Calculated properties

Task: estimate the PBEsol+SOC result for Hg2U (space group P6/mmm, no. 191) (+2.4% biaxial strain in the (0001) plane).
Answer: total magnetic moment per atom 1.01 μB/atom

Task: estimate the PBEsol result for CoFe7 (space group Pmmm, no. 47).
Answer: total magnetic moment per atom 2.20 μB/atom

Q: What does r2SCAN give for Au3Cr (space group P6_3/mmc, no. 194) (spins up-up-down-down)?
A: The total magnetic moment per atom is 0.00 μB/atom.

Task: estimate the LDA result for Co2Sn (space group P6_3/mmc, no. 194) (on the lattice of Co2Ge).
Answer: total magnetic moment per atom 0.00 μB/atom
In experiments on unstrained Co2Sn (P63/mmc), the saturation moment per atom is 0.2667 μB (polycrystal, 10 K, magnetometry).

Q: What does PBEsol give for BaCo4O7 (space group P6_3/m, no. 176) (remark: not the ground state)?
A: The total magnetic moment per atom is 0.43 μB/atom.

Q: What does PBEsol give for Co3Ru5 (space group Im-3m, no. 229) (remark: doubtful)?
A: The total magnetic moment per atom is 0.41 μB/atom.

Task: estimate the PBEsol result for Fe2CoPt2Ni3 (space group Pmmm) (-1.5% uniaxial strain along [100]).
Answer: total magnetic moment per atom 1.29 μB/atom

Task: estimate the HSE06 result for KS2Tm (space group R-3m, no. 166).
Answer: total magnetic moment per atom 0.50 μB/atom

Q: What does HSE06 give for TiCr2AlC2 (space group P63/mmc) (+2% uniaxial strain along [0001])?
A: The total magnetic moment per atom is 0.74 μB/atom.

Q: What does r2SCAN give for AlCo5Si4 (space group P4/mmm, no. 123)?
A: The total magnetic moment per atom is 0.41 μB/atom.

Task: estimate the HSE06 result for ScCr2Ge2 (space group I4/mmm) (-1% biaxial strain in the (001) plane).
Answer: total magnetic moment per atom 0.00 μB/atom

Task: estimate the HSE06 result for GeMnSc (space group Pnma, no. 62).
Answer: total magnetic moment per atom 0.00 μB/atom

Q: What does HSE06 give for Ce2Pb3Pt4Zn (space group P-4m2, no. 115)?
A: The total magnetic moment per atom is 0.22 μB/atom.

Task: estimate the PBEsol result for AgNiPd6 (space group P4/mmm, no. 123) (+0.5% uniaxial strain along [001]) (remark: doubtful).
Answer: total magnetic moment per atom 0.16 μB/atom

Q: What does LDA+U give for MgO3V (space group Cmcm, no. 63) (-2% biaxial strain in the (010) plane)?
A: The total magnetic moment per atom is 0.20 μB/atom.

Task: estimate the PBEsol+SOC result for SbTeU (space group P4/nmm, no. 129).
Answer: total magnetic moment per atom 0.69 μB/atom
Experimentally, SbTeU (P4/nmm) has a saturation moment per atom of 0.6433 μB (2 K, vibrating-sample magnetometry).

Q: What does r2SCAN give for GdLu5N6 (space group C2/m)?
A: The total magnetic moment per atom is 0.58 μB/atom.

Task: estimate the r2SCAN result for Co3In3Pt2 (space group P-62m, no. 189).
Answer: total magnetic moment per atom 0.67 μB/atom

Task: estimate the WC result for CrRhAs (space group P-62m) (spins up-up-down).
Answer: total magnetic moment per atom 0.37 μB/atom

Task: estimate the OFR2 result for YLuCr2O8 (space group I-4m2) (spins ferromagnetic).
Answer: total magnetic moment per atom 0.17 μB/atom

Q: What does MS-PBEl give for Au2V (space group Cmcm, no. 63) (-1.5% biaxial strain in the (001) plane)?
A: The total magnetic moment per atom is 0.00 μB/atom.

Task: estimate the WC result for Co7Fe (space group Fm-3m, no. 225) (+2% biaxial strain in the (001) plane).
Answer: total magnetic moment per atom 1.73 μB/atom

Q: What does MVS give for FeMgPd6 (space group P4/mmm, no. 123) (+2% biaxial strain in the (001) plane)?
A: The total magnetic moment per atom is 0.55 μB/atom.

Task: estimate the r2SCAN result for CdCr2O6V (space group R3, no. 146) (+1% uniaxial strain along [11-20]).
Answer: total magnetic moment per atom 0.70 μB/atom

Q: What does PBEsol give for Hf3MnSc3SeTe (space group P-6, no. 174) (spins ferromagnetic)?
A: The total magnetic moment per atom is 0.10 μB/atom.

Q: What does PBEsol give for Eu3HgSTe3 (space group R3m, no. 160) (+1% biaxial strain in the (11-20) plane)?
A: The total magnetic moment per atom is 2.61 μB/atom.

Q: What does HSE06 give for CrIr6V (space group P4/mmm, no. 123)?
A: The total magnetic moment per atom is 0.21 μB/atom.

Task: estimate the PBEsol result for Co8Fe3Ir3 (space group Cmmm, no. 65).
Answer: total magnetic moment per atom 1.42 μB/atom

Q: What does r2SCAN give for Ir2MnPr2 (space group C2/m, no. 12)?
A: The total magnetic moment per atom is 0.89 μB/atom.

Task: estimate the PBEsol result for Ca2O6RuSc (space group C2/m, no. 12) (on the lattice of Sr2ScRuO6).
Answer: total magnetic moment per atom 0.30 μB/atom

Task: estimate the MN15-L result for cuprous ferrite (space group P6_3/mmc, no. 194) (spins up-up-down-down).
Answer: total magnetic moment per atom 0.00 μB/atom
Measurements on CuFeO2 (delafossite, rhombohedral, R-3m) find a saturation moment per atom of 1.25 μB (powder, in a saturating field, 8 K, pulsed-field magnetization).

Task: estimate the HSE12s result for OSmSn (space group P4/nmm, no. 129).
Answer: total magnetic moment per atom 1.68 μB/atom